Calculated properties

CaPdIn2 (Cmcm), (001) surface, 15.5 Å thick film by r²SCAN -> work function 4.14 eV
RhCo2Al4 (R-3m) by GGA-PBEsol (remark: without LO-TO splitting) -> highest zone-center phonon frequency 380 cm⁻¹
HfSnS3Se (Imm2), (110) surface, 10.4 Å film by LDA (remark: doubtful: it includes the strain energy of another functional's geometry) -> surface energy 0.54 J/m²
Ag2GeSTe2 (Cmc21), (010) surface, 7.3 Å thick film by PET-OMAD-S (machine-learned potential) -> surface energy 0.14 J/m²
Pb2Ti4O9F2 (C2/m) by HISS -> calculated widest gap near the Fermi level 4.347 eV, calculated gap between filled and empty levels 4.347 eV [experiment: band gap 3.0 eV (powder, UV-visible diffuse reflectance)]
BaSrAg2Zn2 (P-3m1), neutral Sr vacancy, 24-atom cell, from the pure elements by TM (remark: doubtful: it includes the strain energy of another functional's geometry) -> formation energy 2.89 eV
TaPt6Al (P4/mmm), germanium-on-aluminum substitution (Ge_Al), 1 out of 4 by optB86b-vdW -> density of states within about 0.4 eV of the Fermi level 0.401 states/eV per atom
Zr2WMoS8 (Pm), niobium-on-zirconium substitution (Nb_Zr) (site 2 of 2), 1 out of 8 by rVV10 -> density of states within about 0.4 eV of the Fermi level 0.587 states/eV per atom
BaAgZn2 (R-3m), (11-20) surface, 4.5 Å film by r²SCAN -> mean distance to the nearest neighbour 2.800 Å, distance between the film's outermost nuclei 2.455 Å, shortest distance between two atoms 2.619 Å
Sn2Si2CGe3 (Cmm2), neutral silicon vacancy defect (Vac_Si) (next to 1 C), vs. pure elements, 32 atoms/cell by PET-OMAD-S (machine-learned potential) -> formation energy 2.43 eV
PtAu4Ag (Cmc21) by r²SCAN+SOC (remark: doubtful: it includes the strain energy of another functional's geometry) -> formation energy -0.01 eV per atom
Pt6Te7I (R3m), two solute atoms far from each other by r²SCAN -> density of states within about 0.4 eV of the Fermi level 0.336 states/eV per atom